crystal & space group & case & functional & remark & formation enthalpy [eV atom⁻¹] & observed \\
\hline
Sc$_{5}$Au$_{4}$In & P4/mmm, no. 123 & - & DFT (PBEsol) & - & -0.76 & - \\
ordered W$_{0.2}$Mo$_{0.8}$Se$_{2}$ & Cm, no. 8 & 2D form, 1 layer thick & r²SCAN+SOC & doubtful: it includes the strain energy of another functional's geometry & -0.70 & - \\
YPtAg$_{2}$ & I4/mmm, no. 139 & - & PET-OMAD-S (machine-learned potential) & - & -0.57 & - \\
HfTi$_{3}$C$_{3}$N & R3m, no. 160 & - & LAK & doubtful: it includes the strain energy of another functional's geometry & -1.20 & - \\
BaMg$_{2}$P$_{2}$O$_{8}$ & P$\bar{3}$, no. 147 & - & DFT-LDA & - & -2.98 & - \\
Sc$_{2}$RuNi & Fm$\bar{3}$m, no. 225 & - & r2SCAN meta-GGA & - & -0.60 & - \\
Cs2GeF2Cl4 & I4/mmm & - & r2SCAN meta-GGA & - & -2.09 & - \\
CoAl$_{12}$ & Im$\bar{3}$, no. 204 & - & MACE-MPA-0 (machine-learned potential) & - & -0.08 & - \\
Sc$_{4}$In$_{2}$O & I4/mmm, no. 139 & - & DFT (PBEsol) & - & -1.18 & - \\
CuIn$_{2}$Sb$_{2}$ & P2$_{1}$/c, no. 14 & - & DFT (PBEsol) & - & 0.02 & - \\
KMgSbCl6 & P312 & - & SCAN & - & -1.67 & - \\
Ga$_{2}$AlAsTe$_{3}$ & Cm, no. 8 & - & r2SCAN meta-GGA & - & -0.44 & - \\
Hf$_{3}$Zr$_{2}$TaN$_{6}$ & P3m1, no. 156 & - & WC & doubtful: it includes the strain energy of another functional's geometry & -1.75 & - \\
TiMn2O6 & P-31m & - & r²SCAN+rVV10 & not the ground state; doubtful: it includes the strain energy of another functional's geometry & -2.50 & - \\
ordered Sr$_{2}$GaSi$_{0.5}$Ge$_{0.5}$N & Pm, no. 6 & - & PET-OMat-S (machine-learned potential) & - & -0.64 & - \\
PbGe$_{2}$Se$_{3}$ & Cmcm, no. 63 & - & HSE06 hybrid DFT & - & -0.15 & - \\
KSrRhH$_{6}$ & F$\bar{4}$3m, no. 216 & - & r2SCAN meta-GGA & - & -0.57 & - \\
MgOsO$_{4}$ & P2/c, no. 13 & - & r2SCAN meta-GGA & doubtful & -1.68 & - \\
BaMnF$_{4}$ & Cmc2$_{1}$, no. 36 & - & r2SCAN meta-GGA & not the ground state & -3.55 & - \\
Ag$_{3}$Sn & P6$_{3}$/mmc, no. 194 & - & HSE06 hybrid DFT & doubtful: it includes the strain energy of another functional's geometry & -0.03 & Ag3Sn (Pmmn): formation enthalpy -18.8 kJ/mol, or -0.0486 eV per atom (extrapolated from measurements at 327 to 427 K, at 298 K, by electromotive force measurements) \\
Mg$_{4}$CoIr$_{3}$Sn$_{4}$ & I$\bar{4}$2m, no. 121 & - & DFT-LDA & doubtful: it includes the strain energy of another functional's geometry & -0.33 & - \\
Mg$_{4}$MnCd$_{3}$S$_{4}$Te$_{4}$ & Cm, no. 8 & - & SevenNet-0 (machine-learned potential) & - & -0.82 & - \\
Al4ZrTi2O12 & R-3 & - & DFT (PBEsol) & - & -3.10 & - \\
Ir$_{2}$AuSi$_{2}$ & I4/mmm, no. 139 & - & optB88-vdW & doubtful: it includes the strain energy of another functional's geometry & -0.38 & - \\
Sn$_{2}$Si$_{5}$C & Cm, no. 8 & - & PET-OMAD-S (machine-learned potential) & - & 0.21 & - \\
Hf2S3Te & C2/m & sheet, 1 layer & r2SCAN meta-GGA & doubtful: it includes the strain energy of another functional's geometry & -1.59 & - \\
ordered CdSe$_{0.2}$Te$_{0.8}$ & I$\bar{4}$, no. 82 & - & r2SCAN meta-GGA & - & -0.60 & - \\
Co$_{5}$Ag$_{3}$ & Imm2, no. 44 & - & optPBE-vdW & doubtful: it includes the strain energy of another functional's geometry & 0.42 & - \\
VGe2 & P6222 & - & HSE06 hybrid DFT & doubtful: it includes the strain energy of another functional's geometry & -0.18 & - \\
TaNb3Mo & P-1 & - & optB88-vdW & doubtful: it includes the strain energy of another functional's geometry & -0.06 & - \\
ordered Hf$_{2.5}$Ti$_{1.5}$Ru & P1, no. 1 & - & OFR2 & doubtful: it includes the strain energy of another functional's geometry & -0.26 & - \\
Hf$_{4}$O & Fdd2, no. 43 & - & DFT (PBEsol) & - & -1.13 & - \\